| Crystal | Space group | Case | Theory | Remark | Result | lab value |
|---|---|---|---|---|---|---|
| GeSb₂SeTe₃ | - | atomically thin sheet, +2.4% in-plane uniaxial strain perpendicular to the shortest lattice vector | PBE0@PBE | - | calculated band gap 1.4 eV | - |
| WSSe | - | atomically thin sheet, both in-plane lattice constants changed by +1.2% | DFT-PBE | - | softest optical mode frequency at q = 0 (negative if unstable) 195.9 cm⁻¹ | - |
| HfO2 | P42/nmc | -2.4% biaxial strain in the (001) plane | MACE-MPA-0 (machine-learned potential) | - | cell volume per atom 11 Å^3/atom | unstrained HfO2 (P21/c): volume 11.53 Å³/atom (diffraction) |
| ordered Sc₀.₇₅In₀.₂₅N | Pm3̄m | - | DFT-PBE | doubtful | ΔEf -1.3 eV/atom | - |
| cubic perovskite BiAlO₃ | - | - | PBE+D3(BJ) | - | cell volume per atom 11 Å^3/atom | - |
| ZrO2 | P42/nmc | - | BLYP | - | cell volume per atom 12 Å^3/atom | volume 11.13 Å³/atom (diffraction) |
| Lu4Se3S | Pm-3m | - | DFT-PBE | - | cell volume per atom 22 Å^3/atom | - |
| TaWCo₆ | P6̄m2 | - | rSCAN | - | average DOS within approximately ±0.2 eV of the Fermi level 0.871 states/eV per atom | - |
| Sr₂InTaO₆ | I4/m | at the lattice parameters of Sr₂GaTaO₆ | GLLB-SC | - | calculated lowest direct band-gap energy E_dir 7.476 eV | unstrained Sr2InTaO6 (P21/c): band gap 3.84 eV (powder, diffuse reflectance) |
| TiNbCN | P3m1 | - | rSCAN | doubtful: it includes the strain energy of another functional's geometry | ΔEf -0.9 eV/atom | - |
| VCrIr2B2 | P-62m | - | DFT-PBE | - | ΔEf -0.4 eV/atom | - |
| InAlO₃ | R32 | +0.5% (0001) biaxial strain | DFT-PBEsol | - | cell volume per atom 11 Å^3/atom | - |
| TaTeF₂ | P4/mmm | - | DFT-PBEsol | - | average DOS within approximately ±0.2 eV of the Fermi level 0.517 states/eV per atom; mean Fermi velocity ⟨vF⟩ 4.980 10⁵ m/s | - |
| Li₂CoRhO₄ | C2/m | -1% (100) biaxial strain | DFT-PBE | - | lattice parameter a 9.600 Å; b lattice parameter 2.915 Å; unit cell dimension c 5.115 Å; D_calc 5.647 g cm⁻³; mean NN distance 1.991 Å; min. Li–1NN distance 2.083 Å | - |
| cubic SnHfO₃ | - | pressure: 3 GPa | DFT (LDA) | - | direction-averaged hole mass mh (harmonic mean) 0.371 mₑ | - |
| Pd₃Ni₃GeSi₂ | P6̄ | - | AM05 | - | average DOS within approximately ±0.2 eV of the Fermi level 0.269 states/eV per atom | - |